Co₂OTe (P2₁/m, no. 11) was studied in SevenNet-0 (machine-learned potential) (remark: doubtful), where its shear modulus (Hill average) equals 44.45 GPa, its Young's modulus (Hill average) equals 121.2 GPa, its Poisson's ratio (Hill average) equals 0.363, its longitudinal speed of sound in a polycrystal equals 5.171 km/s, its transverse speed of sound in a polycrystal equals 2.395 km/s and its elastic Debye temperature equals 333.2 K.
Within PBE, Ba2BiSbS6 (C2/m) (+3% uniaxial strain along [100]) is found to have a longest distance from Bi to its first shell of neighbours of 2.812 Å and a mean transverse strain of -1.046 %.
Within GFN1-xTB (tight binding), SiGe (R3m) is found to have a volume of 23.1 Å³ per atom.
ScGa₂AlN₄ (P3m1, no. 156) (at 8 GPa) was studied in PBE, where its calculated band gap equals 2.65 eV.
Within MACE-MPA-0 (machine-learned potential), ReO3-type tungstic oxide (+2.4% uniaxial strain along [111]) (remark: without LO-TO splitting) is found to have a top optical phonon of 590 cm⁻¹.
Measurements on WSi2 (I4/mmm) find a volume of 13.48 Å³/atom (diffraction). Within PBEsol, tetragonal tungsten silicide is found to have a volume of 13.4 Å³ per atom.
Within PBEsol, HfZr₂TiO₈ (P2/m, no. 10) (+1% biaxial strain in the (001) plane) is found to have an energy relative to the unstrained cell of 2.228 meV/atom and a mean in-plane stress, positive in tension of 2.955 GPa.
Within PBEsol, CoSb₆Te₂ (P6̄2m, no. 189) (on the lattice of CoAs6Te2) is found to have a calculated band gap of 0.00 eV.